Calculated properties

gamma-nickel orthosilicate, (110) biaxial strain, ε = +1.6% by DFT (r2SCAN) (remark: without LO-TO splitting) -> top zone-centre optical mode 818 1/cm [observed: unstrained Ni2SiO4 (spinel, Fd-3m): highest zone-centre phonon 849 cm⁻¹ (Raman)]